MAX-phase Mo2GaC: theory against experiment

Lattice constant a: lab: 3.01 Å (powder) | calculated: DFT (r2SCAN) 3.062 Å; DFT (PBEsol) 3.036 Å; DFT (PBE) 3.062 Å
Superconducting temperature: lab: 3.9 K (MAX phase); 4 K (MAX phase); 4.1 K | calculated: r2SCAN, by Allen and Dynes formula 11 K; isotropic Eliashberg theory in r2SCAN 9.8 K; r2SCAN, by McMillan's formula 11 K; DFT (r2SCAN) 9.8 K; anisotropic Eliashberg theory in PBEsol 7.2 K; anisotropic Eliashberg theory in r2SCAN 10.8 K; isotropic Eliashberg theory in PBEsol 6.4 K